Calculated properties

hexagonal Ni3 W1 (P6_3/mmc); PBEsol; formation energy per atom -0.06 eV atom⁻¹
tetragonal Ag1 Au1 Zr4 (P4/mmm); r2SCAN; formation energy per atom -0.28 eV atom⁻¹
rhombohedral As7 In8 N1 (R3); PET-OMat-S (machine-learned potential); formation energy per atom -0.05 eV atom⁻¹
orthorhombic Hf1 S4 Sn1 (Pmc2_1), two-dimensional structure, 1 layer; rVV10; formation energy per atom -0.95 eV atom⁻¹
orthorhombic C1 Nb2 Ti1 (Pmn2_1); PBEsol; formation energy per atom -0.39 eV atom⁻¹
Cd2HgZnS4 (Pm); PET-OMat-S (machine-learned potential); formation energy per atom -0.54 eV atom⁻¹
rhombohedral ordered Cd0.4Zn0.6S0.2Te0.8 (R3m); PET-OMAD-S (machine-learned potential); formation energy per atom -0.40 eV atom⁻¹
rhombohedral Ge2 Mg2 Rh3 (R-3m); OFR2 (remark: doubtful: it includes the strain energy of another functional's geometry); formation energy per atom -0.53 eV atom⁻¹
Y2Mn2Ga2B (C2/m); r2SCAN; formation energy per atom -0.28 eV atom⁻¹
tetragonal Co1 Fe1 Pt1 (I4mm); PBEsol; formation energy per atom -0.05 eV atom⁻¹
tetragonal Si3 V1 W4 (I4/mcm); HSE06 (remark: doubtful: it includes the strain energy of another functional's geometry); formation energy per atom -0.31 eV atom⁻¹
tetragonal Ca1 Mg1 Y1 Zn1 (P4mm); HSE06 (remark: doubtful: it includes the strain energy of another functional's geometry); formation energy per atom -0.19 eV atom⁻¹
Mg4ZnS3Se2 (Cm); HSE06; formation energy per atom -1.38 eV atom⁻¹
monoclinic ordered Na2Al0.5Ga0.5F5 (C2/m); PBEsol (remark: doubtful: it relaxed to a cell whose proportions differ from the given one's by over 8%); formation energy per atom -2.98 eV atom⁻¹
orthorhombic Al6 Co1 Rh2 Ru3 (Cmmm); PET-OMat-S (machine-learned potential); formation energy per atom -0.79 eV atom⁻¹
Ti2NbRu6Al3 (P-3m1); rev-vdW-DF2 (remark: doubtful: it includes the strain energy of another functional's geometry); formation energy per atom -0.70 eV atom⁻¹
hexagonal As2 Pt1 Y2 (P6_3mc); OFR2 (remark: doubtful: it includes the strain energy of another functional's geometry); formation energy per atom -1.43 eV atom⁻¹
orthorhombic Co1 Cu3 Rh2 Si6 Zr3 (F222); BEEF-vdW (remark: doubtful: it includes the strain energy of another functional's geometry); formation energy per atom -0.66 eV atom⁻¹
monoclinic ordered Hf0.5Ti0.5ZrSeO5 (Cm); rev-vdW-DF2; formation energy per atom -2.41 eV atom⁻¹
orthorhombic Mo5 Pt10 Ta1 (Immm); r2SCAN; formation energy per atom -0.26 eV atom⁻¹
Au4CuGa (Cmmm); PET-MAD-S 1.6 (machine-learned potential); formation energy per atom -0.08 eV atom⁻¹
Ga2AlAs3 (C2); rSCAN (remark: doubtful: it includes the strain energy of another functional's geometry); formation energy per atom -0.52 eV atom⁻¹
Ti5Mo2C7 (R-3m); PET-OMAD-S (machine-learned potential); formation energy per atom -0.67 eV atom⁻¹
tetragonal Br2 Cl4 Cs2 Ru1 (I4/mmm); LDA; formation energy per atom -1.42 eV atom⁻¹
rhombohedral Cl1 Cs1 O3 (R3m); AM05; formation energy per atom -0.77 eV atom⁻¹; vs measured: formation enthalpy = -412 kJ/mol (at 298 K)
monoclinic ordered PbSnSTe0.25Se0.75 (Cm); LDA (remark: doubtful: it includes the strain energy of another functional's geometry); formation energy per atom -0.48 eV atom⁻¹
Ba2HgSbBi (Cmc21); r2SCAN; formation energy per atom -0.96 eV atom⁻¹
trigonal Ca2 I6 Pb1 (P-31m); LDA (remark: doubtful: it includes the strain energy of another functional's geometry); formation energy per atom -1.63 eV atom⁻¹
rhombohedral Co3 V1 Zr2 (R-3m); r2SCAN; formation energy per atom -0.23 eV atom⁻¹
triclinic ordered Zr0.5Ti1.5Ta3Si4 (P1); PBEsol; formation energy per atom -0.76 eV atom⁻¹
orthorhombic ordered Cd0.8Hg0.2S0.6Se0.4 (Imm2); PET-MAD-S 1.6 (machine-learned potential); formation energy per atom -0.68 eV atom⁻¹
Sc3RuGa2Al2Zn (Amm2); SG4; formation energy per atom -0.59 eV atom⁻¹